Calculated properties

| Compound | Space group | Theory | Result | lab value |
|---|---|---|---|---|
| FeCl$_{2}$ | R$\bar{3}$ | GGA-PBE | mean atomic volume 23.1 Å3/atom | FeCl2 (R-3m): volume 21.91 Å³/atom (diffraction) |
| V$_{4}$La$_{3}$O$_{12}$ | Pmm2 | GGA-PBE | mass density 5.94 g/cm³; E$_{compound}$ − E$_{competing}$ phases 55 meV per atom; energy of cohesion 6.63 eV atom⁻¹; total DOS at the Fermi energy 0.34 per eV per atom | - |
| Ta$_{3}$NaO$_{8}$ | I$\bar{4}$ | r²SCAN | mass density 8.79 g/cm³; E$_{compound}$ − E$_{competing}$ phases 151 meV per atom; energy of cohesion 6.85 eV atom⁻¹ | - |
| Eu2Pt2In | C2/c | GGA-PBE | mass density 11.12 g/cm³; E$_{compound}$ − E$_{competing}$ phases -2 meV per atom; energy of cohesion 4.36 eV atom⁻¹; total DOS at the Fermi energy 0.84 per eV per atom | - |